DFT results

TiTaC2 [Imma]
functional: RPBE
remark: doubtful: it includes the strain energy of another functional's geometry
energy difference ΔE with respect to the R-3m ordered configuration: -4.580 meV/atom

InSnTe$_{2}$ [P4/mmm, no. 123], under biaxial strain of +1% in the (001) plane
functional: r²SCAN
near-Fermi-level density of states (DOS, window half-width ≈ 0.2 eV): 0.380 states/eV per atom
average electron speed at the Fermi level: 6.528 10⁵ m/s
strain energy per atom: 1.819 meV/atom
mean in-plane normal stress in the tension-positive convention: 1.027 GPa

GaAlB$_{2}$N$_{4}$ [P3m1, no. 156]
functional: PBE+D3(BJ)
lattice parameter a: 2.606 Å
unit cell dimension c: 13.83 Å
density: 3.559 g/cm^3
mean nearest-neighbour distance: 1.752 Å

CaSb$_{2}$TiS$_{6}$ [R3, no. 146]
functional: r²SCAN
theoretical lowest direct bandgap: 0.835 eV

CdHgZn$_{2}$Se$_{4}$ [P3m1, no. 156], under biaxial strain of +2% in the (11-20) plane
functional: RPBE
strain energy per atom: 4.755 meV/atom
mean in-plane normal stress in the tension-positive convention: 1.367 GPa

Co5Mo3 [R32]
functional: PET-OMat-S (machine-learned potential)
remark: without LO-TO splitting
highest Γ-point phonon frequency: 309 cm⁻¹

Ga$_{2}$SeS [P2$_{1}$/m, no. 11]
functional: PET-OMAD-S+D3(BJ) (machine-learned potential)
average volume per atom: 20.4 Å^3/atom

CrGaS$_{2}$Cl$_{2}$, nanosheet, at the lattice parameters of CrGaS$_{2}$Br$_{2}$
functional: RPBE
theoretical band-gap energy: 0.44 eV

fluorite-type LaH2 [Fm-3m]
functional: WC
near-Fermi-level density of states (DOS, window half-width ≈ 0.2 eV): 0.318 states/eV per atom
average electron speed at the Fermi level: 5.083 10⁵ m/s
intraband plasma frequency ω$_{p}$ (isotropic average): 3.955 eV
(ρλ)_avg over directions: 16.68 10⁻¹⁶ Ω m²
measured: LaH2 (Fm-3m): plasma energy = 3.88 eV (film, ellipsometry)

RuIr$_{2}$Co$_{2}$ [I4/mmm, no. 139]
functional: GGA-PBEsol
E$_{f}$: 0.03 eV per atom

Mg$_{6}$CdZnO$_{8}$ [C2/m, no. 12], +2.25% strain along the [100] axis, no transverse cell relaxation
functional: GGA-PBE
mean nearest-neighbour distance: 2.147 Å
shortest Zn–X distance (X in the first shell): 2.210 Å
longest Zn bond length in the first coordination shell: 2.309 Å

cubic perovskite BaZrO$_{3}$, uniaxial strain ε = +0.8% along [111]
functional: HSEsol
theoretical band-gap energy: 4.63 eV
measured: unstrained BaZrO3 (cubic perovskite, Pm-3m): band gap = 5.3 eV

Y$_{4}$AlN$_{5}$ [R-3m, no. 166]
functional: SevenNet-l3i5 (machine-learned potential)
average volume per atom: 13.6 Å^3/atom

BiNb$_{2}$SbS$_{4}$ [P-3m1, no. 164], under biaxial strain of +1% in the (0001) plane
functional: GGA-PBE
strain energy per atom: 2.342 meV/atom
mean in-plane normal stress in the tension-positive convention: 1.882 GPa

Ca$_{2}$TiRuO$_{6}$ [I4/m, no. 87]
functional: MACE-MPA-0 (machine-learned potential)
wavenumber of the lowest-lying optical phonon at the Brillouin zone centre (negative if imaginary): -111.0 cm⁻¹

Cs$_{2}$HF [R-3m, no. 166], +2.4% strain along the [0001] axis, no transverse cell relaxation
functional: r2SCAN+rVV10
theoretical lowest direct bandgap: 3.710 eV